1. TiNbSi$_{4}$ (space group F222), -0.8% [100] uniaxial strain: SevenNet-l3i5 (machine-learned potential) cell volume per atom 14 Å³/atom
2. NiPd (space group Pm-3m), at 1.5 GPa: GGA-PBEsol cell volume per atom 13 Å³/atom
3. CoAl$_{7}$ (space group P2/m), +1.5% (001) biaxial strain: EAM (force field) cell volume per atom 16 Å³/atom
4. La$_{2}$ScAlO$_{6}$ (space group P4/mmm), pressurized to 7.5 GPa: GGA-PBEsol cell volume per atom 11 Å³/atom
5. CdAl$_{2}$SnO$_{6}$ (space group P$\bar{6}$m2): MACE-MPA-0 (machine-learned potential) cell volume per atom 13 Å³/atom
6. B11 TiCu, -1.6% [100] uniaxial strain: EAM (force field) cell volume per atom 15 Å³/atom [expt.: unstrained TiCu (P4/nmm): volume = 14.22 Å³/atom (diffraction)]
7. La$_{2}$TiFeO$_{6}$ (space group Amm2): MACE-MPA-0 (machine-learned potential) cell volume per atom 21 Å³/atom
8. NbW$_{2}$MoSe$_{8}$ (space group P3m1), -3.6% (0001) biaxial strain: PBE+D3(BJ) cell volume per atom 19 Å³/atom
9. Ni3AgCu2Bi2 (space group Pmm2), -0.8% uniaxial strain along [010]: GGA-PBE cell volume per atom 16 Å³/atom
10. CdGe$_{2}$SiS$_{5}$ (space group Cm): GGA-PBE cell volume per atom 21 Å³/atom
11. InGaS$_{2}$ (space group P$\bar{6}$m2): SevenNet-l3i5+D3(BJ) (machine-learned potential) cell volume per atom 24 Å³/atom
12. Sr$_{2}$TiSnO$_{6}$ (space group P4/mmm): GGA-PBEsol cell volume per atom 13 Å³/atom
13. ReSnS$_{2}$Te$_{2}$ (space group Imm2): PET-OMat-S (machine-learned potential) cell volume per atom 29 Å³/atom
14. TiTaAl$_{2}$ (space group Pmmm): GGA-PBEsol cell volume per atom 16 Å³/atom
15. HfTi$_{4}$N$_{5}$ (space group R$\bar{3}$m), +1.5% [11$\bar{2}$0] uniaxial strain: GFN1-xTB (tight binding) cell volume per atom 9 Å³/atom
16. Ba$_{2}$YAg$_{3}$O$_{6}$ (space group P4/mmm): GGA-PBEsol cell volume per atom 17 Å³/atom